Computed values

According to TASK, HgAl4As4Se (R3m) has a calculated minimum direct band gap of 2.167 eV.

According to rev-vdW-DF2, Ca3GaN (Pm-3m) has a V/N of 22.7 Å3/atom.

According to PBEsol, lead(II) sulfide (P21/m, No. 11) (under 1.5 GPa) (remark: without LO-TO splitting) has a top zone-centre optical mode of 255 cm^-1. Experimentally, PbS (Fm-3m) at ambient pressure has a highest zone-centre phonon of 65.04 cm⁻¹ (300 K, zone-centre TO phonon).

According to rev-vdW-DF2, AlPSiS (P3m1, No. 156) has an E_f of -0.58 eV/atom.

According to BEEF-vdW, hexagonal close-packed lead (initial structure: hcp) has a V/N of 33.0 Å3/atom. As measured, Pb (P63/mmc) has a volume of 29.31 Å³/atom (diffraction).

According to MACE-MPA-0 (machine-learned potential), AgCuIn2Se2S2 (P1) has an E_f of -0.45 eV/atom.

At the PBEsol+SOC level, Fe3CoMn2 (P4/mmm, No. 123) (remark: doubtful) shows a largest on-site spin moment of 1.596 μB and a magnitude of the largest atomic orbital magnetic moment of 0.041 μB.

According to PBEsol, MoV2C2 (R-3m, No. 166) (cell parameters taken from TiV2C2) has a room-temperature resistivity of 29.7 uOhm cm.

According to LDA, CoCrF6 (R-3, No. 148) (cell parameters taken from CoWF6) (remark: doubtful: it relaxed to a cell whose proportions differ from the given one's by over 8%) has a magnetic moment of 0.69 Bohr magnetons per atom.

At the GFN1-xTB (tight binding) level, Pb4CdTe2Se3 (Cm, No. 8) (remark: doubtful: the cell and its end members may not have kept one structure) shows an E_mix (ref. Pb4CdTe5 and Pb4CdSe5, both I4/m) of 12.91 meV atom⁻¹.

At the PBEsol level, Sc6Bi2PS3 (C2/m, No. 12) shows a Debye temperature from elastic constants of 360.3 K.

According to DD-PBE0+SOC, CsNbCl6 (R-3) (at 2 GPa) has a calculated band gap E_g of 4.35 eV.

At the MACE-MPA-0 (machine-learned potential) level, KRuO3 (P21/m, No. 11) shows a bulk modulus of 52 GPa.

According to HSE06, LiAg2SbS4 (I-4, No. 82) (under uniaxial strain of +1% in the [110] direction, other dimensions fixed) (remark: without LO-TO splitting) has a top zone-centre optical mode of 364 cm^-1.

According to rMS-RPBEl, TaAuAl (P4/nmm, No. 129) (remark: doubtful: it includes the strain energy of another functional's geometry) has an E_f of -0.30 eV/atom.

According to HISS+SOC, TaCo4Al5 (P4/mmm, No. 123) has a calculated band gap E_g of 0.00 eV.

According to HSE06, Fr2NbSeBr5 (I4mm, No. 107) has an a of 7.826 angstrom, a lattice parameter c of 11.35 angstrom, a mass density of 4.863 g/cm3 and a ⟨d_NN⟩ of 2.837 angstrom.

According to PBEsol, Nb3Pt2 (I4/mmm) has an E_f of -0.54 eV/atom.

According to HSE06, hexagonal magnesium diboride (applied [1-100]–[11-20] shear of +3%) (remark: without LO-TO splitting) has a top zone-centre optical mode of 733 cm^-1.

At the vdW-DF level, Sr5CaGeO8 (Immm, No. 71) (remark: doubtful: it includes the strain energy of another functional's geometry) shows an E_f of -2.88 eV/atom.

At the r²SCAN level, ZrZnCoAl (F-43m, No. 216) shows an E_f of -0.36 eV/atom.

At the PBEsol level, La4AsTe3 (Cmmm) shows a Debye temperature from elastic constants of 227.0 K.

According to GFN1-xTB (tight binding), zinc-blende aluminum phosphide ((111) biaxial strain, ε = +3%) has an energy difference ΔE with respect to the unstrained lattice of 16.48 meV atom⁻¹ and an average in-plane normal stress (+ tensile, − compressive) of 3.957 GPa.

According to r²SCAN, B2 TiRu (uniaxial strain ε = -3% along [111]) has a calculated band gap E_g of 0.00 eV. In experiments on unstrained TiRu (B2, Pm-3m), the band gap is 0 eV (a metal, no gap).